Simulation summary

When Ca2Pt5AuAl4 (Cmmm) (+1.5% uniaxial strain along [001]) is calculated with PBEsol, the uniaxial stress, positive in tension is 3.173 GPa.
We ran LDA on Zn4NbTi (#216) and found that its density of states within about 0.2 eV of the Fermi level is 1.131 states/eV per atom.
We ran r2SCAN on InVZr2 (#123) (lattice fixed to that of Zr2TaIn) (remark: doubtful) and found that its net magnetic moment is 0.44 μB per atom.
When SnGaZn2Zr2 (#187) (lattice fixed to that of Zr2Zn2GaAl) is calculated with HSEsol, the computed band gap is 0.00 eV.
When ordered Ta0.5Nb0.5C (#160) is calculated with PBEsol (remark: doubtful), the resistivity from phonons at 300 K (in the basal plane) is 27.25 μΩ cm, the resistivity from phonons at 300 K (along c) is 74.75 μΩ cm, the electron-phonon coupling constant λ is 0.094 and the electrons' mean free path at 300 K is 24.00 nm.
We ran r2SCAN on CuCo2Ta (#123) and found that its volume is 12.0 Å³ per atom.
When MoTaCN (#25) is calculated with r2SCAN (remark: doubtful), the electron-phonon coupling constant λ is 0.078 and the electrons' mean free path at 300 K is 37.15 nm.
When MgKTeI (#156) is calculated with DD-r2SCANH, the computed band gap is 4.35 eV.
We ran PET-OMAD-S+D3(BJ) (machine-learned potential) on ordered Cs0.5Na0.5Br (#166) (under 3 GPa) and found that its volume is 28.9 Å³ per atom.
We ran HISS on GaRhS (#31) (-2% uniaxial deformation along [010]) and found that its computed band gap is 0.94 eV.
When InCuPdTi (#216) is calculated with AM05, the volume is 15.5 Å³ per atom.
We ran HSE06+D3 on MoCl6 (P-31m) (at 1.5 GPa) and found that its change in volume is -12.45 %.
We ran GW (G0W0 from r2SCAN) on zinc metastannate (ZnSnO3) (#38) and found that its computed band gap is 2.48 eV. In the lab, ZnSnO3 (phase not stated) shows a band gap of 3.5 eV (1e+20 carriers per cm³).
When ScKFr2Br2Cl4 (#139) is calculated with r2SCAN, the volume is 34.9 Å³ per atom.
When PdCu (#156) is calculated with MACE-MPA-0 (machine-learned potential), the volume is 14.0 Å³ per atom. Experimentally, PdCu (Pm-3m) has a volume of 13.34 Å³/atom (diffraction).
We ran PBEsol on BaSrCaSiCl2 (Imm2) (remark: doubtful: it relaxed to a cell whose proportions differ from the given one's by over 8%) and found that its highest zone-centre vibration of the computed cell is 273.2 cm⁻¹ and its energy of mixing from Ba2SrSiCl2 and SrCa2SiCl2 in the Immm structure is 18.77 meV/atom.